First-principles data

When negative charge carriers (e⁻) in barium zinc fluoride Ba2ZnF6 in Cmce is calculated with r²SCAN + SOC, the Seebeck coefficient at 900 K and a carrier concentration of 1e+18 cm⁻³ is -577 μV K⁻¹, the Seebeck coefficient at 900 K and a carrier concentration of 1e+19 cm⁻³ is -380 μV K⁻¹, the Seebeck coefficient at 900 K and a carrier concentration of 1e+20 cm⁻³ is -192 μV K⁻¹ and the Seebeck coefficient at 900 K and a carrier concentration of 1e+21 cm⁻³ is -58 μV K⁻¹.
We ran r²SCAN+rVV10 on RbSeH in P21/m and found that its avg. on-site spring constant k of Rb is 28 N/m, its avg. on-site spring constant k of H is 112 N/m and its avg. on-site spring constant k of Se is 133 N/m.
We ran r2SCAN on Sm2Tc2O7 in Fd-3m (at 300 K) and found that its κ_ph is 4.0 W/m·K, its isotope-pure lattice thermal conductivity (LTC) is 4.0 W/m·K, its polycrystalline lattice thermal conductivity (100 nm grain size) is 2.6 W/m·K, its lattice thermal diffusivity α_L is 1.6 mm²/s, its isochoric heat capacity per unit volume is 2.57 MJ/(m³ K) and its heat-capacity-weighted anharmonic linewidth (% of frequency) is 3.4.
We ran r²SCAN+rVV10 on Mn2VS6 in C2/m (remark: without LO-TO splitting) and found that its maximum zone-center phonon frequency (no LO-TO splitting) is 391 cm⁻¹.
We ran r2SCAN on BaAl2P2 in P21/c (at 300 K) and found that its third-order anharmonic force in classically sampled thermal configurations as a percent of the harmonic force is 19, its percentage of the inverse lifetime of heat-carrying phonons due to four-phonon collisions is 4 and its coherences' conductivity κ_C as a percentage of total lattice thermal conductivity is 5.
We ran r2SCAN on open-framework Si (Si24) in Cmcm (at 600 K) and found that its κ_ph is 30 W/m·K, its isotope-pure lattice thermal conductivity (LTC) is 30 W/m·K, its polycrystalline lattice thermal conductivity (100 nm grain size) is 13 W/m·K, its lattice thermal diffusivity α_L is 16 mm²/s, its isochoric heat capacity per unit volume is 1.88 MJ/(m³ K) and its heat-capacity-weighted anharmonic linewidth (% of frequency) is 0.76.
We ran r²SCAN+rVV10 on AlPTe4 in P-42c (at 300 K) and found that its median phonon MFP for thermal transport is 15 nm, its thermal-conductivity-weighted median phonon group velocity is 1.4 km/s and its median lifetime of heat-carrying phonons is 10 ps.
We ran r²SCAN+rVV10 on beta-ZrNBr (remark: without LO-TO splitting) and found that its maximum zone-center phonon frequency (no LO-TO splitting) is 620 cm⁻¹.
We ran r²SCAN+rVV10 on CsEuSiS4 in P212121 and found that its root mean square displacement (RMSD) of Cs along the crystallographic a axis at 298 K is 0.213 Å, its root-mean-square displacement of cesium atoms along b at 298 K is 0.145 Å, its √⟨u_c²⟩ of Cs at 298 K is 0.128 Å, its root mean square displacement (RMSD) of Eu along the crystallographic a axis at 298 K is 0.103 Å, its root-mean-square displacement of europium atoms along b at 298 K is 0.110 Å and its √⟨u_c²⟩ of Eu at 298 K is 0.116 Å.
We ran r2SCAN on the titanium tin oxide TiSn3O8 in Immm and found that its r2SCAN band gap at room temperature is 1.99 eV.
When the aluminum tantalum oxide AlTaO4 in P21/c (at 300 K) is calculated with r2SCAN, the a-axis κ_ph within one 100 nm crystallite is 5.8 W/m·K, the grain-interior phonon thermal conductivity parallel to b at 100 nm grain size is 6.2 W/m·K and the κ_L along c in a single 100 nm grain is 8.8 W/m·K.
We ran r2SCAN on Nb2SbO7F in Cmmm and found that its heat of formation is -2.52 eV atom⁻¹.
When the rubidium uranium oxide Rb2U2O7 in P21/c is calculated with r2SCAN, the V/N is 17.9 Å3/atom. Experiment gives it a volume of 17.53 Å³/atom (diffraction).
When the manganese tin sulfide Mn2SnS6 in C2/m (at 300 K) is calculated with r²SCAN+rVV10, the median phonon MFP for thermal transport is 67 nm, the thermal-conductivity-weighted median phonon group velocity is 3.1 km/s and the median lifetime of heat-carrying phonons is 18 ps.
We ran PBEsol + SOC on MgZrBi intermetallic in P4/nmm and found that its ħω_p,a is 3.4 eV and its ħω_p,c is 0.66 eV.
When EuIrSn2 intermetallic in Cmcm is calculated with r2SCAN, the total DOS at the Fermi energy calculated with SOC is 0.75 per eV per atom.
When ZrV2O6 in Cm is calculated with r²SCAN+U and HSE06, the longitudinal e_max is 2.21 C/m2, the effective d_33 along the optimum direction is 18.0 pC/N, the highest piezoelectric d constant for shear deformation is 23.5 pC/N, the absolute hydrostatic piezoelectric constant d_h is 8.3 pC/N, the max. longitudinal piezo voltage constant g is 40.1 mV m/N and the max. thickness-mode k² is 5.5 %.
When the calcium magnesium antimonide Ca2MgSb2 in Cmc21 (at 300 K) is calculated with r²SCAN+rVV10, the κ_ph is 1.9 W/m·K, the isotope-pure lattice thermal conductivity (LTC) is 1.9 W/m·K, the polycrystalline lattice thermal conductivity (100 nm grain size) is 1.3 W/m·K, the lattice thermal diffusivity α_L is 1.4 mm²/s, the isochoric heat capacity per unit volume is 1.33 MJ/(m³ K) and the heat-capacity-weighted anharmonic linewidth (% of frequency) is 2.4.
When the technetium oxide TcO2 in P21/c is calculated with r2SCAN, the d_NN(Tc–O) is 1.96 Å.
We ran r2SCAN on Ba2Y3Si2O8F5 in Pba2 and found that its heat of formation is -3.82 eV atom⁻¹.
We ran r2SCAN on Zn4Be3Si3O12S in P-43n and found that its average vibrational frequency of the zinc atoms is 181 cm⁻¹, its average vibrational frequency of the beryllium atoms is 682 cm⁻¹, its average vibrational frequency of the silicon atoms is 599 cm⁻¹, its average vibrational frequency of the oxygen atoms is 533 cm⁻¹ and its average vibrational frequency of the sulfur atoms is 274 cm⁻¹.
When the strontium manganese oxide Sr6Mn5O15 in R32 is calculated with r²SCAN+U, the per-axis rms displacement of Sr atoms from equilibrium at 298 K is 0.089 Å, the per-axis rms displacement of Mn atoms from equilibrium at 298 K is 0.069 Å and the per-axis rms displacement of O atoms from equilibrium at 298 K is 0.093 Å.
When IrAsSe in Pca21 (at 600 K) is calculated with r2SCAN, the third-order anharmonic force in classically sampled thermal configurations as a percent of the harmonic force is 14, the percentage of the inverse lifetime of heat-carrying phonons due to four-phonon collisions is 4 and the coherences' conductivity κ_C as a percentage of total lattice thermal conductivity is 1.
We ran r2SCAN on Zr5AgSb3 in P63/mcm and found that its a-axis thermal pressure coefficient at room temperature is 3.2 MPa/K, its ∂P_b/∂T at constant strain at room temperature is 3.2 MPa/K and its compressive thermal stress along c per unit temperature rise in a fixed cell at room temperature is 4.0 MPa/K.